Simulation summary

Crystal & Space group & Case & Theory & Remark & Work function [eV] & measured \\
\hline
Zr$_{4}$ZnSb & P4/mcc & (101) face, 8.6 Å film & SG4 & - & 3.55 & - \\
FePt2 & - & (10-10) film, about 13 Å thick & r2SCAN meta-GGA & - & 5.09 & - \\
Ti$_{5}$ZnSb$_{2}$ & I4/mcm & (101) face, 9.2 Å film & r2SCAN+SOC & - & 3.78 & - \\
V$_{5}$Cr$_{3}$ & P4/mmm & (110) face, 8.2 Å film & r2SCAN+rVV10 & - & 4.93 & - \\
Ir$_{2}$CoAl & P3m1 & (11$\bar{2}$0) face, 8.1 Å film & mBEEF & doubtful & 4.71 & - \\
ScNi2Cu4 & I4/mmm & (101) surface, 7.4 Å film & HSE06 hybrid DFT & - & 4.48 & - \\
Nb$_{2}$W$_{3}$Mo$_{4}$ & P$\bar{3}$m1 & (10$\bar{1}$0) face, 7.7 Å film & HSE06 hybrid DFT & - & 4.02 & - \\
La$_{4}$PdNi & P4/mcc & (101) face, 9.5 Å film & HSE06 hybrid DFT & - & 2.76 & - \\
LaPtAuAl2 & - & (100) film, about 9 Å thick (on the ordered crystal's own axes) & r2SCAN meta-GGA & - & 3.94 & - \\
O3-type sodium titanium disulfide & - & (11$\bar{2}$0) face, 10.4 Å film & HSE06 hybrid DFT & - & 3.69 & - \\
TaPd5Al4 & P4/mmm & (101) surface, 11.6 Å film & DFT (PBEsol) & - & 4.42 & - \\
TaRh & - & (001) surface slab, about 11 Å thick ({0001} on the underlying hexagonal axes), with Ir for the outermost Rh & r2SCAN meta-GGA & - & 4.49 & - \\
Hf$_{2}$CN & P4/nmm & (110) face, 9.1 Å film & DFT (PBEsol) & doubtful & 2.96 & - \\
SrRu$_{2}$Ge$_{2}$ & I4/mmm & (101) face, 7.9 Å film & WC & - & 4.28 & - \\
trinickel phosphide & - & (001) surface slab, about 10 Å thick, with Co for the outermost Ni & DFT (PBEsol) & - & 4.03 & - \\
Y$_{5}$P$_{4}$S & I4/m & (100) face, 8.8 Å film & HSE06 hybrid DFT & - & 3.29 & - \\
AuAl & I4/mcm & (100) face, 13.1 Å film & HSE03+SOC & - & 4.13 & - \\
fcc platinum & - & (110) face, 9.7 Å film & HSE06 hybrid DFT & - & 5.24 & work function = 5.4 eV ((110) face) \\
Rh$_{3}$GeBi$_{2}$ & Cmc2$_{1}$ & (100) face, 5.8 Å film & HSE06 hybrid DFT & - & 4.28 & - \\
ScZnIn$_{2}$ & Cmcm & (001) face, 12.4 Å film & mBEEF & - & 4.07 & - \\
CoPd$_{2}$ & C2/m & (100) face, 19.4 Å film & DFT (PBEsol) & - & 4.82 & - \\
Mg3Ge2 & P43212 & (100) surface, 8.0 Å film & r2SCAN+SOC & - & 3.84 & - \\
KBiTe2 & R-3m & (10-10) surface, 7.8 Å film & DFT (PBEsol) & - & 4.13 & - \\
Nb$_{3}$Ru & Cmcm & (001) face, 4.5 Å film & DFT-LDA & - & 4.15 & - \\
B2 ErZn & Pm$\bar{3}$m & (110) face, 7.4 Å film & DFT (PBEsol) & - & 3.32 & - \\
Ru3Pt2Ag & Cm & (010) surface, 6.8 Å film & r2SCAN meta-GGA & - & 4.62 & - \\
TaNbCrRu & - & (110) surface slab, about 11 Å thick, with Ti for the outermost Cr & HSE06 hybrid DFT & - & 4.50 & - \\
CrB-type manganese monoboride & - & (001) face, 13.2 Å film & DFT (PBEsol) & - & 4.68 & - \\
Y$_{4}$PdAg$_{2}$Ga & R$\bar{3}$m & (10$\bar{1}$0) face, 5.8 Å film & r2SCAN meta-GGA & - & 3.27 & - \\
YTi$_{2}$S$_{4}$I & P4/mmm & (101) face, 8.3 Å film & DFT (PBEsol) & doubtful: the cells may differ in a second way, such as a distortion that only some of them made, so their differences needn't come from the stated change & 4.83 & - \\
Y3CuAl5 & P-62m & (10-10) surface, 18.1 Å film & DFT-LDA & - & 3.49 & - \\
TaMo2CN2 & P-6m2 & (11-20) surface, 7.2 Å film & optB88-vdW & - & 4.76 & - \\